First-principles data

PET-OMat-S (machine-learned potential) run on SrMgIn4Pd2 (space group Immm) finished: enthalpy of formation = -0.51 eV/atom
DFT (PBEsol) run on Al7P2AsSb4 (space group R3m) finished: K_0 = 62 GPa
r²SCAN+SOC run on WTaTi2N2 (space group P4mm) finished: density of states within about 0.2 eV of the Fermi energy = 0.831 states/eV per atom
PET-OMAD-S (machine-learned potential) run on Pb3Se2Te (space group P-3m1) finished: enthalpy of formation = -0.47 eV/atom
SevenNet-0 (machine-learned potential) run on Al4CuNi3 (space group P4/mmm) finished: enthalpy of formation = -0.57 eV/atom
DFT (PBEsol) run on Zn6SeSTe4 (space group I222) finished: average electron effective mass = 0.06 m_0
r2SCAN meta-GGA run on AlIr2ZrY (space group I-4m2) finished: theoretical bandgap = 0.00 eV
DFT (PBEsol) run on SrIrRh (space group Imma) finished: average volume per atom = 18.5 Å^3/atom
DFT (PBEsol) run on BaCoO2 (space group Cmcm) finished: K_0 = 97 GPa
vdW-DF-cx run on PTaO4 (space group Cm) finished: theoretical E_g^dir = 2.170 eV
r2SCAN meta-GGA run on Hg2Au2YMg (space group P-3m1) finished: density ρ = 11.78 g/cm^3, average nearest-neighbour interatomic distance = 2.881 Å, a-axis lattice constant = 4.743 Å, c-axis lattice parameter = 6.570 Å, average Hg-site bond length (10 nearest neighbors) = 3.054 Å
r2SCAN meta-GGA run on CuRhAg2 (space group P4mm), on the lattice of Ir2RhCu finished: room-temperature resistivity = 11.7 uOhm cm
DFT (PBEsol) run on ZnHg3S2Te2 (space group Pmm2), +2.4% biaxial strain in the (001) plane finished: average volume per atom = 28.3 Å^3/atom
HSE06 hybrid DFT run on Cd4Zn2SeTe5 (space group P3m1), +3% biaxial strain in the (0001) plane, other dimensions held finished: average nearest-neighbour interatomic distance = 2.749 Å, shortest Cd nearest-neighbour distance = 2.779 Å, first-shell Cd bond distance (max.) = 2.870 Å
DFT-LDA run on AlTa (space group Cmmm) finished: enthalpy of formation = -0.23 eV/atom; vs expt.: AlTa (phase not stated): formation enthalpy = -19.2 kcal/mol (298 K)
MS1 run on orthorhombic vanadia (space group Pmmn) finished: average volume per atom = 13.0 Å^3/atom; vs expt.: volume = 12.91 Å³/atom (diffraction)
HSE06+D3(BJ) run on titanium(IV) sulfide (space group P63mc) finished: average volume per atom = 18.3 Å^3/atom; vs expt.: TiS2 (C2/m): volume = 39.12 Å³/atom (diffraction)
r2SCAN meta-GGA run on L12 titanium trialuminide (space group Pm-3m) finished: K_0 = 116 GPa; vs expt.: TiAl3 (I4/mmm): bulk modulus = 97 GPa (ultrasonic pulse echo)
DFT (PBEsol) run on Ru2MoMg (space group P4/mmm) finished: lowest q = 0 optical phonon frequency ν_opt (minus sign if imaginary) = 116.2 cm-1, e-ph resistivity at 300 K (I ∥ ab) = 19.13 uOhm cm, c-axis resistivity due to electron-phonon scattering at 300 K = 47.50 uOhm cm, dimensionless electron–phonon coupling λ_el-ph = 0.868, electronic mean free path at T = 300 K = 10.03 nm
DFT (PBEsol) run on VBa2O4 (space group I4/mmm), +3% biaxial strain in the (100) plane, other dimensions held finished: density of states within about 0.2 eV of the Fermi energy = 0.455 states/eV per atom, spin polarization near the Fermi level = 84.48 %, largest local spin magnetic moment μ_spin = 0.628 μB, elastic strain energy = 18.49 meV atom⁻¹, avg. in-plane stress (+ = tension) = 5.916 GPa
r²SCAN+D3(BJ) run on WK2O2F4 (space group C2/m) finished: theoretical E_g^dir = 2.869 eV
vdW-DF3-opt2 run on NbMo3 (space group P42/mmc) finished: average volume per atom = 16.3 Å^3/atom
M05-2X run on InCdLiSe3 (space group Cm), +2.4% biaxial strain in the (001) plane, other dimensions held finished: theoretical E_g^dir = 4.197 eV
HSE06 hybrid DFT run on InLuY2O (space group P4/mmm) finished: density of states within about 0.2 eV of the Fermi energy = 0.560 states/eV per atom
r2SCAN meta-GGA run on Rh7Nb (space group Fm-3m) finished: density of states within about 0.2 eV of the Fermi energy = 0.956 states/eV per atom
HSE06 hybrid DFT run on Ga5Ti3 (space group Pmmm) finished: lowest q = 0 optical phonon frequency ν_opt (minus sign if imaginary) = 111.1 cm-1
DFT (PBEsol) run on Ge5S3Se2 (space group C2/m) finished: K_0 = 69 GPa
PET-OMat-S (machine-learned potential) run on In3Ca (space group Pm-3m) finished: polycrystalline longitudinal elastic wave velocity v_l = 3.273 km/s, polycrystalline shear wave velocity = 1.835 km/s, θ_D from elastic constants = 203.8 K
DFT (PBEsol) run on AgAl4 (space group C2/m) finished: density ρ = 4.395 g/cm^3, average nearest-neighbour interatomic distance = 2.801 Å, a-axis lattice constant = 9.383 Å, b-axis length = 2.852 Å, c-axis lattice parameter = 7.009 Å, β angle of the conventional unit cell = 119.6 deg
vdW-DF3-opt1 run on IrPt2Al2 (space group P-3m1), at 20 GPa finished: average volume per atom = 14.0 Å^3/atom
HISS run on Ni2LiGe (space group Immm) finished: theoretical bandgap = 0.00 eV
DFT (PBEsol) run on Hg7Se5Te2 (space group R3m) finished: enthalpy of formation = -0.18 eV/atom